Computed values

compound & symmetry & system & method & atomic volume [Å3/atom] & experiment \\
\hline
WMo & Cmme & +2% biaxial strain in the (100) plane & DFT (PBEsol) & 15.9 & - \\
BiInO3 & Pnma & +1% biaxial strain in the (001) plane & PET-OMAD-S+D3(BJ) (machine-learned potential) & 13.5 & unstrained BiInO3 (Pnma): volume = 13.99 Å³/atom (diffraction) \\
monoclinic MoTa2GeSi5 & Cm & - & PET-OMat-S (machine-learned potential) & 14.6 & - \\
high-temperature clinoenstatite (magnesium metasilicate) & - & +1% isotropic strain within the (010) plane & PET-OMat-S (machine-learned potential) & 10.6 & unstrained MgSiO3 (Pbca): volume = 10.39 Å³/atom (diffraction) \\
trigonal Zn2SSe & P3m1 & +1.5% [11-20] uniaxial strain & Stillinger-Weber (force field) & 21.5 & - \\
rhombohedral NbSiCSn & R3m & under 3 GPa & DFT (PBE) & 16.7 & - \\
monoclinic PdCo8Fe3 & P2/m & - & PET-OMat-S (machine-learned potential) & 11.5 & - \\
orthorhombic Sn2InAg5 & Pmm2 & under 2 GPa & DFT-LDA & 18.5 & - \\
tetragonal SnCSi6 & P-42m & -1.5% isotropic strain within the (001) plane & DFT (PBEsol) & 18.3 & - \\
orthorhombic MoZr2HfB8 & Pmmm & - & PET-OMat-S (machine-learned potential) & 9.8 & - \\
orthorhombic InNiZr2Li & Cmmm & -1% isotropic strain within the (001) plane & DFT-LDA & 17.2 & - \\
orthorhombic AlGaZnO4 & Imma & - & MACE-MPA-0+D3(BJ) (machine-learned potential) & 10.1 & - \\
monoclinic In3GaPSb2As & Pm & - & r2SCAN+D3(BJ)-ATM & 29.0 & - \\
trigonal PbCdAu3 & P3m1 & -1% [11-20] uniaxial strain & PET-OMAD-S (machine-learned potential) & 21.5 & - \\
Na3Li3P2 & P3m1 & - & DFT (PBE) & 19.4 & - \\
orthorhombic AlInCdO4 & Imma & - & DFT (PBE) & 12.5 & - \\
monoclinic V3Ti2HfN6 & C2/m & -2% [001] uniaxial strain & PET-OMAD-S (machine-learned potential) & 9.1 & - \\
tetragonal BiTlGe2N4 & I-4 & - & DFT (PBEsol) & 14.7 & - \\
orthorhombic cobalt digermanide & Cmce & under 2 GPa & DFT-LDA & 13.5 & - \\
rock-salt NaBr & Fm-3m & at 1.5 GPa & DFT (PBEsol) & 24.5 & NaBr (Fm-3m) at ambient pressure: volume = 26.65 Å³/atom (305 K, diffraction) \\
half-Heusler PdScSb & - & +0.75% isotropic strain within the (110) plane & SevenNet-l3i5+D3(BJ) (machine-learned potential) & 20.9 & - \\
MgZn2O3 & P63mc & +1.6% uniaxial strain along [1-100] & rigid-ion Morse (force field) & 11.8 & - \\
tetragonal CuAuBr2 & P-4m2 & - & PBE+D3(BJ) & 23.1 & - \\
rhombohedral Ir3Gd & R-3m & - & DFT (PBEsol) & 17.4 & - \\
monoclinic CoPdTa2Si4 & Pm & under 3 GPa & r2SCAN meta-GGA & 14.0 & - \\
rhombohedral MoTi2Hf2N5 & R3m & - & DFT (PBE) & 10.6 & - \\
In2Ga6Te3Se5 & P3m1 & at 1 GPa & r2SCAN+D3(BJ) & 27.0 & - \\
trigonal In4Te2SeS & P3m1 & -1.5% isotropic strain within the (0001) plane & PBE+D3(BJ) & 31.0 & - \\
monoclinic Ge2Bi2Se2Te3 & Cm & - & PET-OMat-S (machine-learned potential) & 31.8 & - \\
In5GaN6 & Cm & - & GFN1-xTB (tight binding) & 16.5 & - \\
Cd2Zn2S3Se & P3m1 & -3% biaxial strain in the (0001) plane & Stillinger-Weber (force field) & 21.9 & - \\
hexagonal MoVN2 & P6_3/mmc & - & PET-OMat-S (machine-learned potential) & 9.4 & - \\